[r²SCAN] Y2NbC2 (space group C2/c): Y 4d orbital occupancy per atom = 1.9, Nb 4d orbital occupancy per atom = 3.9, C 2p orbital occupancy per atom = 3.3, centroid of the occupied C 2p PDOS (EF = 0) = -2.79 eV
[r²SCAN] monoclinic Au₃InBiSb (space group P2₁/m): ΔHf = -0.07 eV atom⁻¹
[r²SCAN] orthorhombic Sr₂ZnTeS₅ (space group Cmc2₁): hydrostatic pressure coefficient of the energy gap = 5.0 meV/GPa, computed volume deformation potential of the band gap aV = -0.20 eV, computed direct-gap volume deformation potential aV = 1.18 eV, bulk modulus = 39.7 GPa
[r2SCAN+rVV10] mitrofanovite Pt3Te4 (space group R-3m): R(450 nm) = 63 %, R(550 nm) = 67 %, R(633 nm) = 64 %, R(650 nm) = 64 %
[r²SCAN] orthorhombic Y₃Au₄Al₄ (space group Immm) (remark: metallic, and in good metals electrons carry most of the heat): B/G = 2.17, longitudinal sound velocity = 4.44 km/s, vt = 2.37 km/s, average sound speed v_avg = 2.65 km/s, Debye characteristic temperature = 290 K, minimum lattice thermal conductivity = 0.69 W m-1 K-1
[r2SCAN+U shifted to the HSE06 gap] orthorhombic CaUO₃ (space group Pmma): long-wavelength refractive index = 2.07, electronic dielectric constant = 4.31, index of refraction n for 589 nm light = 2.19, birefringence Δn at long wavelengths = 0.101, birefringence value (Δn) at λ = 589 nm = 0.187, E_onset (direct absorption, α = 1/μm) = 2.42 eV
[r²SCAN] AgCu2SiSe4 (space group I-42m): principal component of the electric field gradient at the silver site = 4.94 ×10²¹ V/m², electric field gradient asymmetry η at the silver nucleus = 0.00, principal component of the electric field gradient at the copper site = -0.36 ×10²¹ V/m², electric field gradient asymmetry η at the copper nucleus = 0.00, magnitude of CQ(Cu) = 1.91 MHz, frequency of the uppermost Cu NQR line = 0.953 MHz
[r²SCAN] HfRuRh2B (space group P4/mmm): bulk resistivity times mean free path along the axis where the product is largest = 17.6 ×10⁻¹⁶ Ω m²
[r²SCAN] hexagonal Sr₅Ir₃O₁₂ (space group P-62m): plasma energy ħω_p = 0.87 eV, Fermi velocity vF (rms) = 1.57 ×10⁵ m/s, electrical resistivity times electron MFP = 106 ×10⁻¹⁶ Ω m², smallest intraband plasma frequency = 0.11 eV, plasma frequency along the direction where it is highest = 1.50 eV, electrical resistivity times electron mean free path (ρ·λ) for transport along the best axis = 36.0 ×10⁻¹⁶ Ω m²
[r2SCAN+rVV10] monoclinic K₂ZrBr₄Cl₂ (space group C2/m): CBM effective mass = 2.00 m0
[r²SCAN] rhombohedral ScMgAu₄Al₂ (space group R-3m): R(450 nm) = 61 %, R(550 nm) = 64 %, R(633 nm) = 69 %, R(650 nm) = 70 %
[r²SCAN] Sr2Ga2SiO7 (space group P21): average net Bader charge per Sr atom = 1.66 e, average net Bader charge per Ga atom = 1.91 e, average net Bader charge per Si atom = 3.30 e, average net Bader charge per O atom = -1.49 e
[r²SCAN] orthorhombic La₇GeN₅ (space group Cmcm): ΔHf = -1.35 eV atom⁻¹
[r²SCAN] tetragonal MnNi₃ (space group I4/mmm): cell volume per atom = 11.2 Å³ per atom [observed: MnNi3 (Pm-3m): volume 11.60 Å³/atom (diffraction)]
[r2SCAN+rVV10] monoclinic C₁₆H₆CoN₁₀ (space group P2₁/c): electron mass 7° off the c-axis = 9.8 m0, mn* at 7° to the bc-plane normal = 46 m0
[r2SCAN+rVV10] tetragonal Cs₂HfBr₄F₂ (space group I4/mmm): electron density-of-states effective mass = 3.3 m0, effective conduction band density of states (300 K) = 1.5e+20 cm⁻³, energy separation to the next conduction band = 1.16 eV, mh = 1.3 m0, hole density-of-states effective mass = 2.5 m0, effective valence band density of states (300 K) = 1e+20 cm⁻³